| crystal | symmetry | system | functional | remark | result | experiment |
|---|---|---|---|---|---|---|
| ordered W<sub>0.5</sub>Mo<sub>0.5</sub>S<sub>2</sub> | Pm | - | LDA | doubtful | conduction-band effective mass 0.59 m₀ | - |
| elpasolite K<sub>2</sub>NaFeF<sub>6</sub> | - | using the Rb<sub>2</sub>NaFeF<sub>6</sub> cell parameters | HSE06 | - | magnetic moment 0.50 μ_B/atom | - |
| TaNbSe<sub>5</sub> | I4mm | at 2 gigapascals | PBEsol | - | cell volume per atom 37.1 Å^3/atom | - |
| Al<sub>3</sub>Ir | P6<sub>3</sub>/mmc | - | LDA | - | cell volume per atom 14.1 Å^3/atom | - |
| Ti6VSiC4 | P-6m2 | +3% biaxial strain in the (10-10) plane | PBEsol | - | magnetic moment 0.06 μ_B/atom | - |
| FeSi-type RuSi | - | - | PBE | without LO-TO splitting | maximum zone-center phonon frequency (no LO-TO splitting) 434 cm^-1 | - |
| Fe<sub>3</sub>Co<sub>2</sub>Ni<sub>7</sub> | Pmmm | - | PBE | - | cell volume per atom 11.1 Å^3/atom | - |
| GeTe | - | two-dimensional (2D) nanosheet | PBE+SOC | - | VBM depth below vacuum 3.94 eV | - |
| ZrRuN2 | R-3m | +3% uniaxial strain along [11-20] | PBEsol | - | lowest q = 0 optical phonon frequency ν<sub>opt</sub> (minus sign if imaginary) 103.6 cm^-1 | - |
| GaN | - | (0001) biaxial strain, ε = +2% | PBEsol | - | static dielectric constant ε<sub>0</sub> 11.0 | unstrained GaN (P63mc): static permittivity = 9 (300 K) |
| TaNbO<sub>5</sub> | I4mm | - | PBEsol | - | cell volume per atom 18.8 Å^3/atom | - |
| InGaAl2N4 | Pm | +0.75% uniaxial strain along [100] | GLLB-SC | - | calculated smallest valence-to-conduction band gap at the same k-point 2.905 eV | - |
| V4C2AsCl | P-6m2 | - | PBEsol | - | electronic density of states near the Fermi level (within about 0.2 eV) 0.845 states/eV per atom | - |
| Mg6S4TeSe | R3 | - | PBEsol | - | conduction-band effective mass 0.23 m₀ | - |
| Na2Pb2Cl3I3 | P-4m2 | at 2 GPa | LDA | - | cell volume per atom 35.6 Å^3/atom | - |
| Sn<sub>2</sub>CO<sub>2</sub> | - | two-dimensional (2D) nanosheet, both in-plane lattice constants changed by +3% | r2SCAN | - | lowest q = 0 optical phonon frequency ν<sub>opt</sub> (minus sign if imaginary) 118.1 cm^-1 | - |
| Sr2TiNbO6 | P4/mmm | - | LDA | doubtful: it includes the strain energy of another functional's geometry | E<sub>form</sub> -3.39 eV/atom | - |
| PbSnO<sub>3</sub> | Amm2 | - | vdW-DF-cx | - | cell volume per atom 14.3 Å^3/atom | PbSnO3 (Fd-3m): volume = 15.39 Å³/atom (diffraction) |
| CdZnSn<sub>2</sub>O<sub>6</sub> | R3 | - | SevenNet-l3i5 (machine-learned potential) | without LO-TO splitting | maximum zone-center phonon frequency (no LO-TO splitting) 581 cm^-1 | - |
| HfSiC<sub>2</sub> | P6<sub>3</sub>mc | - | PBEsol | - | lattice parameter along the a axis 3.345 angstrom; c 10.72 angstrom; calculated density 7.375 g/cm3; mean distance to the closest neighbouring atom 1.945 angstrom | - |
| Li<sub>3</sub>Mn<sub>5</sub>Tl<sub>4</sub>O<sub>12</sub> | C2/m | - | PBE+U | - | magnetic moment 0.21 μ_B/atom | - |
| Sn<sub>4</sub>GeSeTe<sub>4</sub> | R3m | (0001) biaxial strain, ε = -1.2% | PBEsol | - | lattice parameter along the a axis 4.286 angstrom; c 54.37 angstrom; calculated density 6.549 g/cm3; mean distance to the closest neighbouring atom 2.977 angstrom; minimum first-shell coordination distance d<sub>min</sub> of Ge 2.895 angstrom; longest Ge bond length in the first coordination shell 2.960 angstrom | - |
| monoclinic HfTaMoSi6 | No. 3 | - | PBEsol | - | E<sub>form</sub> -0.57 eV/atom | - |
| GaPO<sub>4</sub> | I-4 | +3.6% uniaxial deformation along [110], cell otherwise fixed | PBEsol | - | energy difference ΔE with respect to the unstrained lattice 1.809 meV atom⁻¹; uniaxial stress (+ tensile, − compressive) 1.480 GPa | - |
| CdHgSSe | P3m1 | - | PBEsol | without LO-TO splitting | maximum zone-center phonon frequency (no LO-TO splitting) 257 cm^-1 | - |
| SrC2-II | C2/c | -3% uniaxial strain along [001] | GW (G0W0@PBE) | - | calculated smallest valence-to-conduction band gap at the same k-point 4.559 eV | - |
| rutile (TiO<sub>2</sub>) | - | (001) biaxial strain, ε = -1% | HSE06 | - | calculated smallest valence-to-conduction band gap at the same k-point 3.326 eV | unstrained TiO2 (rutile, P42/mnm): smallest direct gap = 3.2 eV |
| ordered Mg<sub>0.5</sub>Zn<sub>0.5</sub>O | P3m1 | - | PW91 | doubtful: it includes the strain energy of another functional's geometry | relative total energy (Pmn21 phase taken as zero) -21.75 meV atom⁻¹ | - |
| MnFeCo | P3m1 | +2.4% uniaxial strain parallel to [11-20] | LDA | - | calculated VBM–CBM gap 0.00 eV | - |
| CdSnN<sub>2</sub> | P-4m2 | - | PBE+D3 | - | compression modulus 111 GPa | - |
| HfSSe | P2/m | (100) biaxial strain, ε = +0.75% | PBE+D3(BJ) | without LO-TO splitting | maximum zone-center phonon frequency (no LO-TO splitting) 308 cm^-1 | - |
| Mn<sub>2</sub>PI | Cm | - | PBE | - | maximum local spin moment 3.733 μB | - |